Q: What does HSE03 give for AgCuLa$_4$Mg$_6$ in Fmm2, No. 42?
A: The density of states within about 0.4 eV of the Fermi energy is 0.735 states/eV per atom and the mixing energy relative to Mg$_3$La$_2$Ag and Mg$_3$La$_2$Cu in the Pmm2 structure is 1.501 meV per atom.

Task: estimate the PET-MAD-S 1.6+D3(BJ) (machine-learned potential) result for Po$_3$TeCl$_4$ in Cm, No. 8.
Answer: V/N 30.2 A^3/atom

Q: What does r2SCAN+D3(BJ)-ATM give for Al$_2$In$_2$PAs$_3$ in R3m, No. 160?
A: The V/N is 24.7 A^3/atom.

Q: What does PET-MAD-S 1.6 (machine-learned potential) give for copper monoxide in P4$_2$/mmc, No. 131 (uniaxially strained by +1.2% along [001])?
A: The V/N is 10.7 A^3/atom.
When unstrained CuO (C2/c) is measured, the volume is 9.85 Å³/atom (diffraction).

Task: estimate the HSE result for ZrMgSb in P4/nmm, No. 129.
Answer: V/N 23.1 A^3/atom

Q: What does HSE give for Mg$_2$Cd$_3$Te$_5$ in R3m, No. 160?
A: The computed direct band gap is 1.935 eV.
As measured, Cd0.6Mg0.4Te (alloy, F-43m) has a band gap of 2.35 eV (film, 5 K).

Task: estimate the OFR2 result for Sr2Ag in Pnnm (at 2 GPa).
Answer: V/N 38.5 A^3/atom

Q: What does EV93 give for Mn$_2$Sr$_2$OTe$_2$F$_2$ in I4/mmm, No. 139 (uniaxially strained by -1% along [110])?
A: The largest single-site spin moment (m$_{max}$) is 4.224 μ_B.

Q: What does r²SCAN give for Sc2Ga2AlAs5 in I-4m2?
A: The density is 4.186 g cm⁻³, the average nearest-neighbor distance is 2.506 Å, the unit cell dimension a is 4.087 Å, the unit-cell edge length c is 29.97 Å and the average Sc-site bond length (4 nearest neighbors) is 2.624 Å.

Q: What does r2SCAN+rVV10 give for common salt in Cmcm, No. 63?
A: The density is 2.207 g cm⁻³, the average nearest-neighbor distance is 2.739 Å, the unit cell dimension a is 3.728 Å, the b is 11.76 Å, the unit-cell edge length c is 4.011 Å and the average Na-site bond length (5 nearest neighbors) is 2.743 Å.
Experimentally, NaCl (halite, Fm-3m) has a density of 2.17 g/cm³ (from specific gravity).

Q: What does LDA give for ZrSc$_4$ in I4/m, No. 87?
A: The density of states within about 0.2 eV of the Fermi energy is 1.504 states/eV per atom.

Task: estimate the MACE-MPA-0+D3(BJ) (machine-learned potential) result for LuYLa$_2$O$_6$ in P2$_1$/c, No. 14.
Answer: V/N 14.8 A^3/atom

Task: estimate the GGA-PBEsol result for Zn$_3$BeS$_4$ in P3m1, No. 156.
Answer: θ$_D$ from the mean sound velocity 397.9 K

Task: estimate the Tersoff (force field) result for GeSi$_3$ in Pmmn, No. 59 ((001) plane strained biaxially by -1.5%).
Answer: energy difference ΔE with respect to the unstrained lattice 4.335 meV per atom and average in-plane normal stress (+ tensile, − compressive) -2.256 GPa

Task: estimate the LDA result for Fe3Al2Si in P4/mmm (remark: doubtful: the result may owe much to the strain of another method's geometry).
Answer: density of states within about 0.2 eV of the Fermi energy 0.960 states/eV per atom, spin polarization P close to the Fermi level -29.79 % and largest single-site spin moment (m$_{max}$) 1.425 μ_B

Q: What does SOGGA give for Ga$_2$ZrMg in P4/mmm, No. 123 (remark: without LO-TO splitting)?
A: The maximum zone-center phonon frequency (no LO-TO splitting) is 312 cm^-1.